| Compound | Space group | Case | Method | Remark | Result | experimental value |
|---|---|---|---|---|---|---|
| NiSc6Te2 | P-62m, No. 189 | uniaxial strain ε = -0.8% along [11-20] | PBEsol | - | a-axis lattice constant 7.699 Å; c 3.689 Å; theoretical density 5.151 g/cc; average nearest-neighbor distance ⟨d_NN⟩ 2.804 Å; shortest Ni–neighbor distance in the first coordination shell 2.585 Å; d_max from Ni to its first coordination shell 2.630 Å | unstrained NiSc6Te2 (P-62m): a = 7.741 Å (polycrystal, 295 K, powder X-ray diffraction) |
| Sn4NbS8Se2 | P3m1, No. 156 | - | PET-MAD-S 1.6 (machine-learned potential) | doubtful: it includes the strain energy of another functional's geometry | ΔE_f -0.59 eV per atom | - |